Crystal	Space group	Method	Mean atomic volume [Å^3/atom]	expt.
rhombohedral Te2 Tl1 Tm1	R$\bar{3}$m	r²SCAN+rVV10	33.4	-
rhombohedral Hf1 Mg2 O6 Ti1	R3	r²SCAN	10.8	-
cubic Cl4 K3 Rb1	Im$\bar{3}$m	r²SCAN+rVV10	26.9	-
CsCl-type CsBr	-	GGA-PBE	42.3	-
LiAsO3	C2/c	r²SCAN	11.6	volume 11.80 Å³/atom (diffraction)
cubic Br6 Pd1 Tl2	Fm$\bar{3}$m	r²SCAN+rVV10	29.1	-
Li2MgSiSe4	Pmn21	r²SCAN+rVV10	23.3	-
triclinic B4 Hf1 Rh4 Ta1	P1	r²SCAN	11.5	-